First-principles data

When K2NiF5 (Cmmm) is calculated with r2SCAN+U, the formation energy is -2.5 eV/atom. When Ca7La2Os (P-6m2) is calculated with DFT-r2SCAN, the cell volume per atom is 41 Å^3/atom. When NaBaBO3 (#12) is calculated with DFT-PBE, the cell volume per atom is 14 Å^3/atom. In experiments on NaBaBO3 (C2/m), the volume is 13.51 Å³/atom (diffraction). When Na2LaAuO3 (#123) is calculated with DFT-HSE06, the computed E_g (direct) is 2.72 eV. We ran r2SCAN+U on Mg2CoMnO4 (#160) and found that its formation energy is -2.3 eV/atom. When TaBS4 (#141) is calculated with DFT-r2SCAN, the mass per unit volume is 5.10 g/cm³, the formation energy with respect to competing phases is 135 meV atom⁻¹ and the cohesive energy (E_coh) is 5.02 eV/atom. We ran r2SCAN+rVV10 on Ta5ReSe3 (Pmmn) and found that its net spin moment is 0.0 μB per atom. When SnIrSe (#14) is calculated with DFT-PBE, the mass per unit volume is 10.36 g/cm³, the formation energy with respect to competing phases is 13 meV atom⁻¹ and the cohesive energy (E_coh) is 4.77 eV/atom. When RuP3 (#204) is calculated with DFT-PBE, the cell volume per atom is 16 Å^3/atom. We ran DFT-r2SCAN on Co3Fe3O6(BO3)2 (P21/m) and found that its cell volume per atom is 10 Å^3/atom. When zinc metaphosphate (#4) is calculated with DD-r2SCANH with spin-orbit coupling, the difference between the lowest direct and fundamental band gaps (E_dir − E_g) in DD-r2SCANH is 0.08 eV. We ran r2SCAN+rVV10 on gallium germanium telluride (#164) and found that its formation energy is -0.3 eV/atom.